Calculated properties

At the r2SCAN+rVV10 level, Tl4BaV2O8 in R-3m shows a density ρ of 7.26 g cm⁻³, a ΔE vs. competing phases of -4 meV/atom and a cohesive energy per atom of 5.09 eV per atom. At the r2SCAN+rVV10 level, Y2B2Cl in P63/mmc shows an average volume per atom of 16 Å³ per atom. At the Boltzmann equation in PET-OMat, on a structure that the potential relaxed and DFT didn't level, Sr3Co(CN)3 in P63/m (temperature: 300) shows a ratio of coherences' conductivity κC to total lattice thermal conductivity at 300 K (Boltzmann equation, machine-learned force field) of 20 %, a relative weight of the four-phonon channel in the scattering of phonons that carry heat, from MLIP-based Boltzmann transport at 300 K of 29 % and a MLIP-BTE mean free path Λ50 at 50% thermal conductivity accumulation at 300 K of 13.8 nm. At the r2SCAN level, AgAl2 in Cmcm shows a formation energy from the elements of 0.1 eV per atom. According to r2SCAN, PbCl2-type thorium(IV) sulfide in Pnma has an optical dielectric constant calculated with r2SCAN of 8.49. At the HSE06 level, BaNbO2N in P4mm shows a theoretical energy band gap of 2.5 eV. Experiment gives BaNbO2N (alloy, Pm-3m) a band gap of 1.7 eV. At the HSE06 level, Pb2AlTaO6 in Fm-3m shows a theoretical lowest direct bandgap of 3.76 eV. According to r2SCAN, LuNiB4 in Cmmm has a density ρ of 8.34 g cm⁻³, a ΔE vs. competing phases of 5 meV/atom, a cohesive energy per atom of 6.22 eV per atom and a DOS(EF) of 0.32 per eV per atom. According to HSE06, YScBr6 in R3 has a theoretical energy band gap of 4.5 eV. According to r2SCAN, Na2Li4Br3Cl3 in P3m1 has a density ρ of 2.45 g cm⁻³, a ΔE vs. competing phases of 47 meV/atom and a cohesive energy per atom of 3.24 eV per atom. At the r2SCAN level, SrSnP in P4/nmm shows a hyperbolic bandwidth of 0.59 eV, a metric chroma (C*) of 12, a L* colour parameter of 70, a red–green coordinate a* of -3, a CIELAB b* of 12 and a minimum plasma energy over polarizations of 1.79 eV. At the r2SCAN, averaged at 300 K level, AgBr in P4/nmm shows an average effective mass of holes of 1.24 m₀. Experiment gives AgBr (Fm-3m) a hole mass of 1.71 m_e (single crystal, polaron mass; one of two values from band anisotropy, cyclotron resonance). According to r2SCAN, C2HN3 in Cc (remark: without LO-TO splitting) has an ω_max(Γ) of 3378 1/cm. At the HSE06 level, SrCaAs2 in P-62m shows a theoretical lowest direct bandgap of 1.50 eV. According to r2SCAN, NaCuIn2S4 in I-4 has an average volume per atom of 24 Å³ per atom. According to rev-vdW-DF2, TaMoPt4 in Pmmm has an average volume per atom of 16 Å³ per atom. According to r2SCAN, MgRh2Si in Fm-3m has a r2SCAN resistivity of a square wire of width 8 nm at 300 K of 40.2 micro-ohm cm. According to DD-RSH-CAM with spin-orbit coupling, LiAgBr2 in P-4m2 has a theoretical bandgap difference (lowest direct − fundamental, DD-RSH-CAM) of 0.00 eV. According to r2SCAN, lithium metagermanate (Li2GeO3) in Pna21 has an average volume per atom of 11 Å³ per atom. Experimentally, Li2GeO3 (Cmc21) has a volume of 10.66 Å³/atom (diffraction). At the r2SCAN level, Ba2Sr4N3H3 in Cm shows an optical dielectric constant calculated with r2SCAN of 5.54. According to PBE, LiIrAuIn4 in P4/mmm has a formation energy from the elements of -0.3 eV per atom. At the r2SCAN+rVV10 level, La3Ge2Br3 in C2/m shows a formation energy from the elements of -1.6 eV per atom. According to r2SCAN, PdAl in P213 has an α_sol (flat surface) of 43 %, a localised surface plasmon Q factor (−ε1/ε2) for 633 nm light of 0.20, a reflectance at 633 nm of 56 %, a light transmittance τv of a layer of thickness 10 nm under daylight illumination of 35 %, a polarization-dependent reflectance difference (633 nm) of 0 points and an ωp,mid/ωp,max (principal values) of 1. At the r2SCAN level, AcPtAu in P-6m2 shows an average volume per atom of 25 Å³ per atom. According to PBEsol, PrRh3B2 in P6/mmm has a PBEsol Eg of the non-f bands at the Hubbard-I valence of 0.0 eV. According to r2SCAN+U, cuprous chromite (CuCrO2) in Pnma has a density ρ of 5.93 g cm⁻³ and a ΔE vs. competing phases of 176 meV/atom. According to r2SCAN, Na2Au8InAl7 in C2 has a magnetic moment per atom of 0.0 μB per atom. According to r2SCAN, K2(NO3)I in R32 has a magnetic moment per atom of 0.0 μB per atom. According to r2SCAN, CsNaRhH5 in Pmm2 has a formation energy from the elements of -0.3 eV per atom. According to r2SCAN, NaLi3PdH4 in I4mm has a density ρ of 2.73 g cm⁻³, a ΔE vs. competing phases of 26 meV/atom, a cohesive energy per atom of 2.54 eV per atom and a DOS(EF) of 0.04 per eV per atom. At the r2SCAN+rVV10 level, zinc phosphorus triselenide (Zn2P2Se6) in P-31c shows a density ρ of 4.86 g cm⁻³, a ΔE vs. competing phases of -13 meV/atom and a cohesive energy per atom of 3.05 eV per atom. At the PBEsol level, CsZn2As2 in I4/mmm shows a density ρ of 5.58 g cm⁻³ and a DOS(EF) of 0.27 per eV per atom.